Task: estimate the r2SCAN meta-GGA result for TlAg3O3 (P2/c).
Answer: cell volume per atom 16 Å³ per atom

Task: estimate the HSE06+D3 result for Ag2HgSiSe4 (I-42m).
Answer: cell volume per atom 25 Å³ per atom

Q: What does r²SCAN+rVV10 give for K2Ir3Te6 (R-3)?
A: The cell volume per atom is 30 Å³ per atom.

Q: What does r2SCAN meta-GGA give for Na2CoO3 (C2/m)?
A: The cell volume per atom is 10 Å³ per atom.

As measured, Rb3Mo2Cl9 (P63/mmc) has a volume of 27.00 Å³/atom (diffraction).
Q: What does GGA-PBE give for Rb3Mo2Cl9 (R3m)?
A: The cell volume per atom is 29 Å³ per atom.

Task: estimate the r2SCAN meta-GGA result for CaReN3 (Cc).
Answer: cell volume per atom 21 Å³ per atom

Q: What does r²SCAN+rVV10 give for RbMo2Br4Cl3 (C2)?
A: The cell volume per atom is 28 Å³ per atom.

Q: What does r2SCAN meta-GGA give for Cu2NiCo3S8 (R3m)?
A: The cell volume per atom is 15 Å³ per atom.